Computed values

PBEsol+D3 predicts that Ga2Al2Se3S [P3m1, #156] (at 3 GPa) has a computed lowest direct bandgap of 1.515 eV.

r2SCAN+D3(BJ) gives BaAs2Nb2O9 [I4/mmm, #139] a computed lowest direct bandgap of 1.440 eV.

hybrid DFT (HSE06) predicts that Rb2LiScH6 [Fm-3m, #225] has a computed lowest direct bandgap of 4.439 eV.

hybrid DFT (HSE06) predicts that CaTiPb2O6 [F-43m, #216] has a computed lowest direct bandgap of 3.557 eV.

HSE06+D3 gives WSe2 (tungsten diselenide) [P-6m2, #187] (biaxially strained by +3% in the (0001) plane, cell otherwise fixed) a computed lowest direct bandgap of 1.672 eV, a hole effective mass (harmonic mean over directions) of 0.751 m0, a ΔE vs. the undeformed cell of 26.78 meV atom⁻¹ and a mean in-plane stress σ∥ (positive = tensile) of 6.567 GPa. In experiments on WSe2 (1H monolayer, P63/mmc), the hole mass is 0.4 m_e (monolayer, doped, scanning SET compressibility). In experiments on unstrained WSe2 (2H, P63/mmc), the smallest direct gap is 1.71 eV (77 K, A exciton transition energy, exciton binding not added).

PBE0 predicts that MgInAlTe4 [I-4, #82] has a computed lowest direct bandgap of 3.033 eV.

r2SCAN+D3(BJ) predicts that TiCl2 (titanium dichloride) [Fmm2, #42] (biaxially strained by +1% in the (010) plane, cell otherwise fixed) has a computed lowest direct bandgap of 1.025 eV.

GW (G0W0 from r2SCAN) predicts that Mg3BN3 [P4/mmm] (-0.75% biaxial strain in the (100) plane) has a computed lowest direct bandgap of 1.865 eV.

DD-PBE0 gives NiAs-type barium oxide [P63/mmc, #194] (at 16 GPa) a computed lowest direct bandgap of 4.018 eV. When BaO (NaCl type, Fm-3m) at ambient pressure is measured, the smallest direct gap is 3.98 eV (single crystal, 2 K, direct gap at X point).

WC predicts that Ag2O3 (silver(III) oxide) [Fdd2, #43] (+2% (100) biaxial strain) has a computed lowest direct bandgap of 0.550 eV.

B3LYP predicts that CdI2-type silicon disulfide [P-3m1, #164] has a computed lowest direct bandgap of 3.369 eV.

DD-RSH-CAM gives TlSbF6 (thallium hexafluoroantimonate) [R-3m, #166] (R-3m starting geometry) a computed lowest direct bandgap of 8.414 eV.

GW (G0W0 from HSE06) gives B4BiAsSb2 [Amm2] (+0.8% biaxial strain in the (001) plane) a computed lowest direct bandgap of 1.065 eV and a median photon energy hν for optical transitions of 5.304 eV.

LDA (VWN) gives CsNa2As [Pmmn, #59] (remark: doubtful: the gap is so narrow that the bands may be crossed or inverted) a computed lowest direct bandgap of 0.118 eV.

WC predicts that tetragonal tungsten trioxide [P4/ncc, #130] (+1.5% [001] uniaxial strain, lateral dimensions fixed) has a computed lowest direct bandgap of 0.839 eV. Experimentally, unstrained WO3 (P21/c) has a smallest direct gap of 3.5 eV (direct optical gap, photoelectrochemical).

QSGW gives NaYO2 (sodium yttrium oxide) [I41/amd, #141] a computed lowest direct bandgap of 7.737 eV.